DFT results

A free-standing 2D crystal of TaWS3Te (Cm) (1-layer-thick film) was studied in HSE06+D3(BJ), where its calculated band gap equals 0.00 eV.
A phosphorus atom occupying an oxygen lattice site (PO) (4-fold site) in CaGeO3 perovskite (Pnma) (1 of 24 replaced) was studied in r2SCAN+D3(BJ)-ATM, where its calculated widest gap near the Fermi level equals 1.461 eV and its calculated gap between filled and empty levels equals 1.461 eV.
Experiment gives undoped ScVO4 (I41/amd) an optical gap of 3.49 eV (77 K, lowest band of the luminescence excitation spectrum). Within r2SCAN+rVV10, a titanium atom occupying a vanadium lattice site (Ti_V) in ScVO4 (Cmcm) (1 of 6 replaced) is found to have a calculated widest gap near the Fermi level of 3.169 eV and a calculated gap between filled and empty levels of 0.000 eV.
Within r2SCAN+rVV10, Li substituting for Pb (site 2 of 3) in Pb3TiO5 (P21) (1 in 12) (remark: doubtful: the result may have an error that comes from the set-up or the analysis) is found to have a largest spin moment on one atom of 0.189 μB.
In experiments on Co4N (Pm-3m), a = 3.738 Å. antiperovskite Co4N was studied in r²SCAN, where its lattice constant a equals 3.705 Å.
A neutral indium vacancy (VIn) in CaCu4In (F-43m) (24-site supercell) was studied in r2SCAN+SOC, where its density of states within about 0.4 eV of the Fermi level equals 0.397 states/eV per atom.
Within LDA, a neutral interstitial oxygen atom (O_i) in ordered Mg0.5Zn0.5Sc (P4/mmm) (32-atom supercell, elemental reference states) (remark: doubtful: it includes the strain energy of another functional's geometry) is found to have a formation energy of -5.59 eV.
Hg3PbTe4 (Pm-3m) was studied in PET-OMat-S (machine-learned potential), where its shear modulus (Hill average) equals 14.19 GPa, its Young's modulus (Hill average) equals 38.23 GPa, its highest zone-centre vibration of the computed cell equals 96.46 cm⁻¹, its Poisson's ratio (Hill average) equals 0.347, its longitudinal speed of sound in a polycrystal equals 2.614 km/s and its transverse speed of sound in a polycrystal equals 1.265 km/s.
Within optB88-vdW, TaW2Mo2Si10 (I4/mmm) is found to have a density of states within about 0.4 eV of the Fermi level of 0.188 states/eV per atom.
Within PBEsol, U2N2Te (P-3m1) is found to have a lattice constant a of 3.831 Å and a lattice constant c of 7.201 Å.
Within HSE06, a neutral interstitial hydrogen atom (H_i) in LaYPd2 (P4/mmm) (32-site supercell) is found to have a density of states within about 0.4 eV of the Fermi level of 0.608 states/eV per atom.
A neutral Co vacancy in NaLaCoWO6 (P21/m) (40-atom cell) was studied in PBEsol, where its density of states within about 0.4 eV of the Fermi level equals 0.239 states/eV per atom, its spin polarisation near the Fermi level equals -67.68 %, its net spin moment of the cell equals 7 μB and its largest spin moment on one atom equals 2.697 μB.
Within PBEsol, YSbS3 (P21/m) (remark: without LO-TO splitting) is found to have a highest zone-center phonon of 326 cm⁻¹.
The (11-20) surface of Cd2Zn3S2Se3 (R3m) (8.0 Å film) was studied in Stillinger-Weber (force field), where its surface energy equals 0.90 J/m².
Within AM05, the (010) surface of SrPtZn (Pnma) (8.9 Å film) (remark: doubtful) is found to have a density of states within about 0.2 eV of the Fermi level of 0.387 states/eV per atom.
A neutral copper vacancy (VCu) in Ba2CuAuO4 (P4/mmm) (32-atom supercell, elemental reference states) was studied in r²SCAN (remark: doubtful), where its formation energy equals 2.73 eV.
Within r²SCAN, YMnNiGe2 (1 0 0) (I-4m2) (slab thickness = 4.0 Å) is found to have a surface energy of 1.41 J/m².
Within SOGGA, La3GeS2 (11-20) (P-3m1) (slab thickness = 4.2 Å) is found to have a work function of 2.61 eV.
Within SCAN, MgZnCdS2Se (Cc) (remark: doubtful: it includes the strain energy of another functional's geometry) is found to have a formation energy of -1.08 eV per atom.
Within PET-OMat-S+D3(BJ) (machine-learned potential), FeNb2S6 (Cm) is found to have a bulk modulus of 55 GPa.
Pb substituting for Nb in Nb3Al2C (P4132) (1 in 24) was studied in PBEsol, where its substitution energy equals 4.35 eV.
Within HSE06, MgHg2Zn2Te5 (1 0 0) (I-4m2) (slab thickness = 6.7 Å) is found to have an electron affinity of 3.76 eV.
Within PBEsol, TlI3 (0 1 0) (Pnma) (slab thickness = 9.3 Å) is found to have a surface energy of 0.07 J/m².
HoRu2Si2 (I4/mmm) was studied in r²SCAN, where its magnetic moment equals 0.81 μB per atom.